Computed values

crystal, space group, case, functional, remark, volume per atom [Å^3/atom], lab value
titanium vanadium oxide TiVO4, "I-4m2, no. 119", [001] axis strained uniaxially by +2.4%, PBE, -, 11.4, -
hafnium niobium nitride HfNb3N4, "Pm-3m, no. 221", -, PBE, -, 11.0, -
tungsten arsenide WAs2, "I4/mmm, no. 139", -, PBE+D3(BJ), doubtful: it relaxed to a cell whose proportions differ from the given one's by over 8%, 17.3, -
InGaAsSb, Cm, -, PET-OMat-S (machine-learned potential), -, 29.9, -
CdHgTe2, P4/mmm, +1.5% uniaxial strain along [001], LDA, -, 26.6, -
gallium aluminum phosphide GaAl2P3, "Imm2, no. 44", -, PET-MAD-S 1.6 (machine-learned potential), -, 20.4, -
CuAu-ordered AlGaAs2, P-4m2, +1.5% biaxial strain in the (110) plane, SevenNet-0+D3(BJ) (machine-learned potential), -, 23.1, -
Ba-Gd compound BaGd, "Pm-3m, no. 221", -, SevenNet-0 (machine-learned potential), -, 45.8, -
Au-Cu-In compound Au3CuIn4, "P2/m, no. 10", -, PET-MAD-S 1.6 (machine-learned potential), doubtful: it relaxed to a cell whose proportions differ from the given one's by over 8%, 21.2, -
wurtzite AlSb, -, -, PET-MAD-S 1.6+D3(BJ) (machine-learned potential), -, 29.1, AlSb (F-43m): volume 28.86 Å³/atom (diffraction)
Bi2TiAlO6, I4/m, at 3 GPa, PBEsol, -, 11.4, -
Na3MnCPO7, P21/m, -, MACE-MPA-0 (machine-learned potential), -, 12.6, "volume 12.01 Å³/atom (300 K, diffraction)"